DFT results

alpha-NiS (P6_3/mmc), point defect P_S, under -1.5% of biaxial strain in the (0001) plane, 5.56% P | DFT-LDA | mean density of states in a window of roughly ±0.4 eV centred on E_F 0.650 states/eV per atom
Ga2AlNAs2 (P3m1) | GGA-PBEsol | mean density of states in a window of roughly ±0.4 eV centred on E_F 0.097 states/eV per atom | Hill-averaged shear modulus G_H 34.87 GPa | Hill-averaged Young's modulus 91.75 GPa | stiffness matrix element C11 120.8 GPa | stiffness matrix element C12 66.18 GPa | stiffness matrix element C13 48.78 GPa
MgNi2Sb (Fm-3m) | GGA-PBEsol | mean density of states in a window of roughly ±0.4 eV centred on E_F 0.449 states/eV per atom
Al3CuCo (R3m), point defect V_Al^{0} (next to 9 Al and 3 Cu), 35-atom cell | r²SCAN | mean density of states in a window of roughly ±0.4 eV centred on E_F 0.454 states/eV per atom | spin polarisation near the Fermi level -20.82 % | net spin magnetic moment per cell 11.76 Bohr magnetons | maximum atom-resolved spin moment 1.725 Bohr magnetons
Ta4SiSe8 (F-43m), As substituting for Si, 1 in 4 | r2SCAN+SOC | mean density of states in a window of roughly ±0.4 eV centred on E_F 0.461 states/eV per atom
AgKFr2F6 (Fm-3m), point defect Li_i^{0}, 30-atom cell | GGA-PBEsol (remark: doubtful: the average over energy may be far from the value at the Fermi level itself, and can even change the other way) | mean density of states in a window of roughly ±0.4 eV centred on E_F 0.457 states/eV per atom
ZrHfN2 (P-6m2), point defect Ta_Zr, 1 in 9 | HSE | mean density of states in a window of roughly ±0.4 eV centred on E_F 0.201 states/eV per atom
ZnNiRhSc (F-43m), point defect Sc_Zn^{0}, 32-atom cell | r2SCAN+rVV10 | mean density of states in a window of roughly ±0.4 eV centred on E_F 0.472 states/eV per atom
MgZr6Al (P4/mmm), Ga substituting for Al, 1 in 4 | GGA-PBEsol | mean density of states in a window of roughly ±0.4 eV centred on E_F 0.926 states/eV per atom
NiRh4Si2 (R-3m), point defect V_Rh^{0} (5-fold site), 28-atom cell | HSE | mean density of states in a window of roughly ±0.4 eV centred on E_F 0.480 states/eV per atom
SnCoLa3 (Pm-3m), point defect Ir_Co, 1 in 8 | HISS | mean density of states in a window of roughly ±0.4 eV centred on E_F 0.451 states/eV per atom
Pt3Ni2Ru (Amm2) | HSE | mean density of states in a window of roughly ±0.4 eV centred on E_F 0.451 states/eV per atom | spin polarisation near the Fermi level -21.66 % | maximum atom-resolved spin moment 1.854 Bohr magnetons
Al4CuRuW2 (Pmm2) | HSE | mean density of states in a window of roughly ±0.4 eV centred on E_F 0.362 states/eV per atom
CoNbP (P31m), point defect V_Co^{0}, 27-atom cell | r²SCAN | mean density of states in a window of roughly ±0.4 eV centred on E_F 0.734 states/eV per atom
In3Se2S2 (R3m) | HSE12s | mean density of states in a window of roughly ±0.4 eV centred on E_F 0.295 states/eV per atom
Hf4PdGa (P4/mcc), Pt substituting for Pd, 1 in 4 | HSE | mean density of states in a window of roughly ±0.4 eV centred on E_F 0.809 states/eV per atom
hexagonal FeMnP (P-62m) | vdW-DF-C09 | mean density of states in a window of roughly ±0.4 eV centred on E_F 0.667 states/eV per atom | spin polarisation near the Fermi level -59.17 % | maximum atom-resolved spin moment 2.820 Bohr magnetons [measured: FeMnP (Pnma): ordered moment = 2.6 μB (for Mn)]
Sn2AuLa5 (Pbam), point defect Ge_Sn, 1 in 8 | GGA-PBEsol | mean density of states in a window of roughly ±0.4 eV centred on E_F 1.026 states/eV per atom
PdCo4Se8 (I-4m2), point defect Zn_Co, 1 in 8 | r2SCAN+rVV10 | mean density of states in a window of roughly ±0.4 eV centred on E_F 0.554 states/eV per atom
ZrTe (P-6m2), point defect In_Zr, 1 in 18 | GGA-PBEsol | mean density of states in a window of roughly ±0.4 eV centred on E_F 0.342 states/eV per atom
Ni6PdFe (P-6m2), point defect Fe_Ni^{0} (site 1 of 2), 24-atom cell | r²SCAN | mean density of states in a window of roughly ±0.4 eV centred on E_F 0.953 states/eV per atom | spin polarisation near the Fermi level -68.70 % | net spin magnetic moment per cell 24.98 Bohr magnetons | maximum atom-resolved spin moment 3.150 Bohr magnetons
A15 IrTi3, point defect Bi_Ti, 1 in 24 | r²SCAN | mean density of states in a window of roughly ±0.4 eV centred on E_F 1.173 states/eV per atom
cubic Fe3O4, point defect P_O, 12.5% P | DFT-LDA (remark: doubtful) | mean density of states in a window of roughly ±0.4 eV centred on E_F 0.885 states/eV per atom | spin polarisation near the Fermi level -54.36 % | net spin magnetic moment per cell 7.027 Bohr magnetons | maximum atom-resolved spin moment 3.203 Bohr magnetons
WP2 (Cmc21), Rh substituting for W, 1 in 12 | r2SCAN+rVV10+SOC | mean density of states in a window of roughly ±0.4 eV centred on E_F 0.188 states/eV per atom